According to vdW-DF2, YLaSbC2 [#107] has a cell volume per atom of 23.8 Å^3/atom. At the DFT (PBEsol) level, MgS2 [#166] (remark: doubtful: it relaxed to a cell whose proportions differ from the given one's by over 8%) shows a cell volume per atom of 20.3 Å^3/atom. According to PET-OMAD-S (machine-learned potential), CdAs2 [I4122] has a cell volume per atom of 24.8 Å^3/atom. According to vdW-DF-C09, Pt2NbCd [#123] has a cell volume per atom of 16.4 Å^3/atom. At the HISS level, Lu3SeS2 [P-3m1] shows a cell volume per atom of 20.2 Å^3/atom. According to PET-OMAD-S (machine-learned potential), Si2GeSn [#25] has a cell volume per atom of 23.8 Å^3/atom. According to r2SCAN meta-GGA, Al5P2As2Sb [#119] has a cell volume per atom of 23.1 Å^3/atom. According to PET-OMat-S (machine-learned potential), MgYCu2 [P63/mmc] has a cell volume per atom of 18.7 Å^3/atom. According to rev-vdW-DF2, CdAu2GeSeSTe2 [#8] has a cell volume per atom of 28.1 Å^3/atom. At the HSE06 hybrid DFT level, AuInPd [R-3m] shows a cell volume per atom of 19.3 Å^3/atom. At the HSE06 hybrid DFT level, SnCdPbTe3 [#156] shows a cell volume per atom of 31.5 Å^3/atom. At the MACE-MPA-0 (machine-learned potential) level, AuSn3N [#221] shows a cell volume per atom of 20.4 Å^3/atom. At the rev-vdW-DF2 level, RhAgRb2F6 [#225] shows a cell volume per atom of 16.5 Å^3/atom. At the r²SCAN+D3(BJ)-ATM level, CaAg2GeSi [I4mm] shows a cell volume per atom of 19.4 Å^3/atom. According to HSE06 hybrid DFT, CuRh2Al [Fm-3m] has a cell volume per atom of 12.9 Å^3/atom. According to HISS+SOC, BiIn2SbO8 [#71] has a cell volume per atom of 12.4 Å^3/atom. According to DFT (PBEsol), InAlBSb3 [Cm] has a cell volume per atom of 26.5 Å^3/atom. Experiment gives unstrained VLuO4 (I41/amd) a volume of 12.80 Å³/atom (298 K, diffraction). According to SevenNet-0 (machine-learned potential), scheelite-type VLuO4 [#88] (biaxial ε∥ = +2.4%, (110) plane) has a cell volume per atom of 11.9 Å^3/atom. According to DFT (PBEsol), TaTi2CN2 [Cm] has a cell volume per atom of 10.2 Å^3/atom. At the HSE06 hybrid DFT level, LuMgNO [#51] shows a cell volume per atom of 13.7 Å^3/atom. At the DFT (PBEsol) level, ZnSn2HgSe4 [#12] shows a cell volume per atom of 23.3 Å^3/atom. At the DFT-LDA level, rock-salt MgSe (biaxial ε∥ = +4.5%, (110) plane) shows a cell volume per atom of 20.9 Å^3/atom. According to HSE06+D3(BJ), Bi2Se2IBr [Pm] has a cell volume per atom of 31.8 Å^3/atom. Experiment gives unstrained Pt2Ta (Cmcm) a volume of 15.90 Å³/atom (diffraction). At the DFT (PBEsol) level, Pt2Ta [#63] (-0.75% axial strain in the [100] direction) shows a cell volume per atom of 15.9 Å^3/atom.